We ran revPBE on Mg₂AuAg (space group Fm3̄m, No. 225) and found that its mean atomic volume is 18.7 Å3/atom.
We ran PET-OMAD-S (machine-learned potential) on In₄AlSb₅ (space group Imm2, No. 44) (at 2 GPa) and found that its mean atomic volume is 32.0 Å3/atom.
When CrFeO₃ (space group R32, No. 155) (+1.5% biaxial strain in the (11-20) plane) is calculated with PBE, the mean atomic volume is 10.1 Å3/atom.
When RhCo₃Ni₄Al₈ (space group P4/mmm, No. 123) is calculated with PET-OMat-S (machine-learned potential), the bulk modulus B is 165 GPa.
Experimentally, BaTiO3 (Pm-3m) has a volume of 12.86 Å³/atom (diffraction). We ran r2SCAN on cubic BaTiO₃ and found that its mean atomic volume is 12.9 Å3/atom.
We ran PBEsol on Cd₅S₃SeTe (space group R3m, No. 160) and found that its mean atomic volume is 27.2 Å3/atom.
We ran PBE on Ca₂Hg₂CS (space group P6̄, No. 174) and found that its formation energy per atom is -0.11 eV/atom.
Experiment gives LaFeO3 (orthorhombic perovskite, Pbnm, Pnma) a density of 6.705 g/cm³ (powder, XRD Rietveld refinement). We ran PBEsol on LaFeO3 (space group R-3c) (spins ferromagnetic) and found that its unit cell dimension a is 5.442 Å, its c lattice constant is 13.09 Å, its ρ is 7.204 g/cm³ and its mean NN distance is 2.035 Å.
We ran PBEsol on VNbO₄ (space group I4̄m2, No. 119) (+1% biaxial strain in the (100) plane) and found that its magnetic moment is 0.31 μB per atom.
As measured, Sn (beta-Sn, body-centred tetragonal, I41/amd) has a highest zone-centre phonon of 125.1 cm⁻¹ (300 K, Raman scattering). We ran PET-OMat-S (machine-learned potential) on hexagonal diamond Sn (remark: without LO-TO splitting) and found that its top zone-centre optical mode is 180 cm⁻¹.
When MgCdSn2O6 (space group Cm) (-3% uniaxial strain along [100], other dimensions held) is calculated with r2SCAN (remark: doubtful), the reciprocal of the direction-averaged inverse hole effective mass is 4.884 m₀.
When Mn₂AlO₄ (space group Imma, No. 74) is calculated with PBEsol+U, the electronic DOS in a window of about ±0.4 eV centered on the Fermi energy is 0.317 states/eV per atom and the largest on-site spin moment is 4.328 μB.
In experiments on GaSe (hexagonal, P63/mmc) at ambient pressure, the electron mass is 1.6 m_e (along c). We ran r2SCAN+D3(BJ) on 2H β-GaSe (at 1.5 GPa) and found that its conduction-band effective mass is 0.34 m₀.
We ran PBE on MnP-type PtSi (+1% uniaxial strain along [100]) and found that its electronic DOS in a window of about ±0.2 eV centered on the Fermi energy is 0.235 states/eV per atom.
When CaGe2 (space group I4/mmm) is calculated with MACE-MPA-0 (machine-learned potential), the mean atomic volume is 22.4 Å3/atom.
When AuBiTeSe (space group R3m, No. 160) is calculated with PW91, the electronic DOS in a window of about ±0.2 eV centered on the Fermi energy is 0.285 states/eV per atom and the average Fermi velocity is 6.660 10⁵ m/s.
We ran mBJ on W₄Se₇S (space group Cm, No. 8) (-3% biaxial strain in the (001) plane) and found that its reciprocal of the direction-averaged inverse hole effective mass is 0.718 m₀.
When BaSrCrO3 (space group Imm2) is calculated with PBEsol (remark: not the ground state), the formation energy per atom is -2.32 eV/atom.
In the lab, Sb2S3 (Pnma) shows a volume of 24.25 Å³/atom (diffraction). We ran SevenNet-0+D3(BJ) (machine-learned potential) on Sb₂S₃ (space group C2/m, No. 12) and found that its mean atomic volume is 23.1 Å3/atom.
When a sheet of HfZrSe4 (+3% uniaxial strain along a shortest lattice vector) is calculated with PBE, the conduction band minimum below the vacuum level is 5.14 eV.
We ran WC on Sc₂InAlN₄ (space group P2/m, No. 10) and found that its calculated energy band gap is 1.40 eV.
Measurements on Ga4InN5 (alloy, P63mc) find a band gap of 2.66 eV (film, 45 nm, band-edge photoluminescence peak). We ran HSEsol on Ga₄InN₅ (space group R3̄m, No. 166) (-1% biaxial strain in the (0001) plane) and found that its calculated lowest direct bandgap is 2.236 eV.
We ran CHGNet 0.3.0 (machine-learned potential) on 2H-LiNbS₂ (-2.4% uniaxial strain along [11-20]) (remark: without LO-TO splitting) and found that its top zone-centre optical mode is 319 cm⁻¹.
When Na6S5O (space group P31m) (-1.5% biaxial strain in the (0001) plane) is calculated with PBEsol (remark: without LO-TO splitting), the top zone-centre optical mode is 680 cm⁻¹.
We ran PBEsol on GeCdZn2O4 (space group Pm) and found that its mean bond length between the Ge site and its 4 nearest neighbours is 2.185 Å.
We ran revPBE on PbTiS₃ (space group Pm3̄m, No. 221) (at 1.5 GPa) and found that its mean atomic volume is 21.9 Å3/atom.
We ran PBEsol on CaHoPd₂ (space group Fm3̄m, No. 225) (+3% biaxial strain in the (001) plane, other dimensions held) (remark: not the ground state; doubtful) and found that its DOS at E_F is 2.452 states/eV per atom.
We ran vdW-DF-cx on Ga₂AlSbAs₂ (space group Cm, No. 8) and found that its formation energy per atom is -0.28 eV/atom.
We ran PBEsol on a two-dimensional crystal of Sn₃PbO₄ (-0.8% uniaxial strain in its plane, at right angles to a shortest lattice vector) (remark: without LO-TO splitting) and found that its top zone-centre optical mode is 525 cm⁻¹.
When Fe2CoPt3Ni2 (space group Pmmm) is calculated with PW91, the magnetic moment is 1.28 μB per atom.
As measured, unstrained InGaO3 (β-Ga2O3 type, C2/m) has a band gap of 3.3 eV (approximate). When monoclinic InGaO₃ (+4.5% biaxial strain in the (010) plane) is calculated with HSE06@PBE, the calculated energy band gap is 2.86 eV.
We ran vdW-DF-C09 on MoReSe4 (space group P-6m2) and found that its magnetic moment is 0.00 μB per atom.